Calculations on Na2Mg(CO3)2 [R-3, No. 148] with DFT-r2SCAN yield a formation energy of -2.0 eV per atom.
With vdW-DF3-opt2, we obtain for hexagonal close-packed Tm a second-order elastic constant C33 of 97.1 GPa, a second-order elastic constant C44 of 30.9 GPa and a second-order elastic constant C66 of 31.7 GPa. As measured, it has a C33 of 81.5 GPa (ultrasonic velocities at room temperature) and a C44 of 28.2 GPa (ultrasonic velocities at room temperature).
Calculations on Al2Mo3O12 [P21/c, No. 14] with RPBE (remark: of the electrons alone, at long wavelengths) yield a refraction index of 1.75 and an optical anisotropy Δn of 0.0230.
Calculations on Ga2Sn2S5 [Pna21] with PBE0 yield a calculated energy band gap of 3.0 eV. Experiment gives Ga2Sn2S5 (orthorhombic) a band gap of 2.02 eV.
With DFT-HSE06, we obtain for Ca4LaO(BO3)3 [Cm, No. 8] a calculated energy band gap of 6.0 eV.
With DFT-HSE06, we obtain for SmAlO3 [Pnma] a formation energy of -3.4 eV per atom. In experiments on it, the formation enthalpy is -1790 kJ/mol (perovskite, 298 K).
Calculations on C15 TaV2 [Fd-3m] with rVV10 yield a formation energy of -0.1 eV per atom.
Calculations on skutterudite RhSb3 with rev-vdW-DF2 yield a bulk elastic modulus of 91 GPa. As measured, it has a bulk modulus of 95 GPa (skutterudite).
With vdW-DF2, we obtain for fluorite-type AuGa2 a volume of 24 Å³/atom. As measured, it has a volume of 18.57 Å³/atom (diffraction).
Calculations on matlockite-type BaClF with DFT-r2SCAN yield a cohesive energy per atom of 5.04 eV per atom.
With HSEsol, we obtain for zinc-blende CuI a lattice constant a of 5.992 Å. Experiment gives it a = 6.05 Å (zincblende, 298 K).
Calculations on B2 RuGa [Pm-3m, No. 221] with revTPSS yield a spin moment per Ru atom of 0.00 Bohr magnetons.